Calculated properties

Hf2W2AlC3 (P-3m1), +3% biaxial strain in the (0001) plane; rSCAN; calculated band gap 0.00 eV
CoGe (#221); GGA-PBE; density of states within about 0.2 eV of the Fermi level 0.698 states/eV per atom; spin polarisation near the Fermi level -44.65 %; largest spin moment on one atom 0.757 μB
L11 CoPt (R-3m), no spin; r2SCAN+rVV10; volume 12.8 Å³/atom [experiment: CoPt (P4/mmm): volume 13.34 Å³/atom (diffraction)]
cubic ZrO2, at 1.5 GPa; HSE06@PBE; calculated smallest direct gap 5.615 eV [experiment: ZrO2 (monoclinic, P21/c) at ambient pressure: smallest direct gap 5.3 eV (electron energy loss spectroscopy)]
Cd2Zn3S3Se2 (#160); r²SCAN; lattice constant a 4.018 Å; lattice constant c 49.61 Å; density 4.848 g/cm³; mean distance to the nearest neighbour 2.390 Å
MgCd2S3 (#186), -1% biaxial strain in the (10-10) plane; r²SCAN; energy relative to the unstrained cell 1.391 meV/atom; mean in-plane stress, positive in tension -0.807 GPa
SrTiO3 (#74); rev-vdW-DF2; electron effective mass 0.59 m_e [experiment: SrTiO3 (Pm-3m): electron mass 1.8 mₑ (roughly, a density-of-states mass, at light doping, below 9 K, from the electronic specific heat, on Nb-doped single crystals)]
CdHgCl2Br2 (P21/m), P21/m order with 67% unlike pairs; PBE+D3(BJ); formation energy -0.92 eV/atom